Computed values

Within DFT-r2SCAN, hexagonal close-packed vanadium is found to have a volume of 13.6 Å³/atom. In the lab, V (Im-3m) shows a volume of 13.78 Å³/atom (diffraction).

Within DFT-r2SCAN, Mo₄N₃ (No. 139) is found to have a volume of 11.0 Å³/atom.

Within r²SCAN+rVV10, ZnAlBS4 (I-4) is found to have a volume of 18.5 Å³/atom.

Within rev-vdW-DF2, Y3CSb (Cmcm) is found to have a volume of 23.2 Å³/atom.

nickel metavanadate (NiV₂O₆) (No. 14) was studied in r²SCAN+U, where its volume equals 10.2 Å³/atom. In experiments on NiV2O6 (P-1), the volume is 10.88 Å³/atom (diffraction).

Within DFT-r2SCAN, La₂Cu₂Cd (No. 65) is found to have a volume of 24.3 Å³/atom.

Within r²SCAN+rVV10, Y₂TeS₂ (No. 71) is found to have a volume of 29.9 Å³/atom.

rock-salt lutetium bismuthide was studied in r²SCAN+rVV10, where its volume equals 29.3 Å³/atom.